Calculated properties

With DFT-r2SCAN, we obtain for Mg3V2O8 (magnesium orthovanadate) (Cmce, orthorhombic) a V/N of 11 Å3/atom.
Calculations on Ag2HgAl2Se5 (Cm) with DFT-r2SCAN yield a V/N of 26 Å3/atom.
With HSE06+D3, we obtain for Cd2SeBr2 (P-3m1, trigonal) a V/N of 26 Å3/atom.
Calculations on LiSc(SO4)2 (P-4) with r2SCAN+rVV10 yield a V/N of 16 Å3/atom.
With DFT-r2SCAN, we obtain for scheelite-type rubidium periodate a V/N of 19 Å3/atom. In experiments on it, the volume is 19.04 Å³/atom (diffraction).
With DFT-r2SCAN, we obtain for NaSn (I213) a V/N of 26 Å3/atom. As measured, NaSn (I41/acd) has a volume of 29.85 Å³/atom (295 K, diffraction).
With DFT-r2SCAN, we obtain for ZnGa2P4 (P21, monoclinic) a V/N of 20 Å3/atom.
Calculations on Pd2PtH2 (Cc, monoclinic) with DFT-r2SCAN yield a V/N of 11 Å3/atom.
With optB86b-vdW, we obtain for Ge2Sb2Se5 (P-3m1, trigonal) a V/N of 26 Å3/atom.
With DFT-r2SCAN, we obtain for YCo4B (P6/mmm, hexagonal) a V/N of 12 Å3/atom. Measurements on it find a volume of 12.54 Å³/atom (diffraction).
With optB86b-vdW, we obtain for InTeCl (Pnnm) a V/N of 32 Å3/atom.
Calculations on KAlH2F2 (Pc, monoclinic) with r2SCAN+rVV10 yield a V/N of 12 Å3/atom.